{"compound": "orthorhombic HfNF", "space_group": "Pmmn, orthorhombic", "method": "r2SCAN+D4", "remark": "without LO-TO splitting", "top zone-centre optical mode [cm⁻¹]": 706}
{"compound": "Li4AlH3O2", "space_group": "R-3m", "method": "HSE06", "theoretical minimum vertical gap between the valence and conduction bands [eV]": 5.47}
{"compound": "Ge2SCl2", "space_group": "Cmcm", "system": "gap: own, wavelength: 589, thickness: 500", "method": "r2SCAN with independent particles and r2SCAN's gap, where absorption reaches 1 per μm", "threshold energy hν for an absorption coefficient of 1 per micron [eV]": 0.73}
{"compound": "tetragonal CaInAlS4", "space_group": "I-4, tetragonal", "method": "r2SCAN", "E_f [eV per atom]": -1.38}
{"compound": "tetragonal LuAgS2", "space_group": "I41/amd, tetragonal", "method": "HSE06", "theoretical minimum vertical gap between the valence and conduction bands [eV]": 3.39, "calculated density [g/cm3]": 6.70, "formation energy with respect to competing phases [meV/atom]": 31}
{"compound": "orthorhombic RbYMo2O8", "space_group": "Pbcn, orthorhombic", "method": "r2SCAN, of the electrons alone, at long wavelengths", "refractive index n": 1.797, "optical anisotropy Δn": 0.098}
{"compound": "tetragonal CsCrH3", "space_group": "I4/mcm, tetragonal", "method": "r2SCAN+rVV10", "electron band mass [m_0]": 1.13}
{"compound": "tetragonal Pd2Cu3Hg4In", "space_group": "P4/mmm, tetragonal", "method": "r2SCAN", "E_f [eV per atom]": -0.05}
{"compound": "tetragonal MgBeTe2", "space_group": "I-42d, tetragonal", "method": "r2SCAN+rVV10", "electron band mass [m_0]": 0.38}
{"compound": "hexagonal Yb2Tl", "space_group": "P63/mmc, hexagonal", "method": "r2SCAN", "remark": "the magnetic order is undecided", "net magnetic moment μ [μB per atom]": 0.09}
{"compound": "hexagonal Sc3Ir3SiP2", "space_group": "P-62m, hexagonal", "method": "r2SCAN", "formation energy with respect to competing phases [meV/atom]": -76, "density of states at the Fermi level [per eV per atom]": 0.35}
{"compound": "orthorhombic MoCoB", "space_group": "Pnma, orthorhombic", "method": "PBEsol, Reuss's bound at 300 K", "PBEsol-calculated K_Reuss at 300 K [GPa]": 320.6}
{"compound": "tetragonal ordered AcHg0.5Cd0.5InGa2", "space_group": "P-4m2, tetragonal", "method": "r2SCAN", "cell volume per atom [A^3/atom]": 24.2}
{"compound": "triclinic Tl3MoO4(HSeO3)·2H2O", "space_group": "P1, triclinic", "method": "HSE06", "theoretical bandgap energy [eV]": 4.26}
{"compound": "orthorhombic lead bromide iodide (PbIBr)", "space_group": "Pnma, orthorhombic", "method": "r2SCAN, of the electrons alone", "optical anisotropy Δn": 0.206, "refractive index n": 2.539}
{"compound": "delafossite copper gallium oxide", "space_group": "R-3m, rhombohedral", "experimental value": "CuGaO2 (Pna21): band gap = 1.47 eV (powder, diffuse reflectance absorption edge)", "method": "HSE06", "theoretical minimum vertical gap between the valence and conduction bands [eV]": 3.88}